First-principles data

InBiO4 (Cmmm), N substituting for O (next to 2 Bi and 1 In), 1 in 16
functional: mBJ
computed widest DOS gap near the Fermi level EF: 0.610 eV
computed occupied-unoccupied gap: 0.610 eV

tetragonal Zr2RuZn (No. 123), (110) surface plane, 9.2 Å film
functional: r2SCAN
average DOS within approximately ±0.2 eV of the Fermi level: 0.576 states/eV per atom

Zr5Se4 (I4/m), (110) surface, 7.3 Å film
functional: r²SCAN+SOC
remark: doubtful
average DOS within approximately ±0.2 eV of the Fermi level: 0.407 states/eV per atom

tetragonal ordered Mg0.8Zn0.2In (No. 123), (110) surface plane, 4.5 Å film
functional: PBEsol
work function Φ: 3.96 eV

monoclinic AgNCO (No. 11), Hg_Ag, 1 in 8
functional: HISS
computed widest DOS gap near the Fermi level EF: 2.343 eV
computed occupied-unoccupied gap: 1.466 eV
net spin magnetization integrated over the cell: 1 μ_B
maximum site-projected spin moment: 0.328 μ_B

cubic HfZrRuRh (No. 216), (110) surface plane, 4.6 Å film
functional: r²SCAN+rVV10+SOC
remark: doubtful: it includes the strain energy of another functional's geometry
surface formation energy: 2.07 J/m2

Cd2HgS2Se (Imm2)
functional: PET-MAD-S 1.6 (machine-learned potential)
B0: 55 GPa

Y2Fe3Al (R-3m), neutral Y vacancy, 24-atom cell, from the pure elements
functional: HSE06
remark: doubtful: it includes the strain energy of another functional's geometry
ΔEf: 1.47 eV

tetragonal Ti4CuGa5 (No. 83), (110) surface plane, 17.5 Å film
functional: r2SCAN
work function Φ: 3.60 eV

rhombohedral TlGaF6 (No. 148), Si_Ga, 1 in 4
functional: r2SCAN
remark: doubtful
net spin magnetization integrated over the cell: 0.407 μ_B
maximum site-projected spin moment: 0.033 μ_B

orthorhombic Pd3B (No. 62), Cu_Pd (13-fold site), 1 in 24
functional: r²SCAN+SOC
remark: doubtful: it includes the strain energy of another functional's geometry
substitution energy: 0.40 eV

monoclinic ordered VSnS2.5Se1.5 (No. 8)
functional: r²SCAN+D3(BJ)
average spacing between neighboring layers: 5.874 Å

wolframite InTaO4 (P2/c)
functional: r2SCAN
unit-cell edge length a: 4.848 Å
lattice constant b: 5.811 Å
lattice parameter c: 5.179 Å
density: 8.190 g cm⁻³
average nearest-neighbour interatomic distance: 1.967 Å
conventional-cell β: 91.30 °
measured: a = 4.826, b = 5.775, c = 5.155 Å (wolframite, powder XRD, on the paper's own axes)

monoclinic Ti2Sn3S4Se6 (No. 8)
functional: r²SCAN-L
electron effective mass: 0.88 m_e

tetragonal Hf6TiN7 (No. 139)
functional: MS1
average DOS within approximately ±0.4 eV of the Fermi level: 0.325 states/eV per atom

tetragonal Ag9Cu (No. 83), (110) surface plane, 9.0 Å film
functional: MACE-MPA-0 (machine-learned potential)
surface formation energy: 0.90 J/m2

tetragonal CaBi (No. 123), (110) surface plane, 13.1 Å film
functional: r²SCAN+D3(BJ)
average DOS within approximately ±0.2 eV of the Fermi level: 0.430 states/eV per atom

tetragonal HfGeTe (No. 129), (100) surface plane, 5.8 Å film
functional: r2SCAN
work function Φ: 4.41 eV

α-YSF
functional: PBEsol
computed minimum vertical band gap: 1.107 eV

orthorhombic MgMn2O4 (No. 70), Pt_Mn, 1 in 8
functional: PBEsol
net spin magnetization integrated over the cell: 3 μ_B
maximum site-projected spin moment: 3.221 μ_B

Ti2GaC MAX phase, W_Ga, 1 in 8
functional: optPBE-vdW
remark: doubtful: it includes the strain energy of another functional's geometry
substitution energy: 2.78 eV

tetragonal Ba3SiO5 (No. 140), Cr_Si, 1 in 4
functional: vdW-DF-cx
net spin magnetization integrated over the cell: 2 μ_B
maximum site-projected spin moment: 1.618 μ_B

MgRuGa, (110)-oriented slab, about 14 Å thick
functional: HISS
work function Φ: 4.23 eV

tetragonal RuPtNi2Al4 (No. 99), V_Ru^{0}, 32-atom cell, from the pure elements
functional: r²SCAN+rVV10
ΔEf: 2.09 eV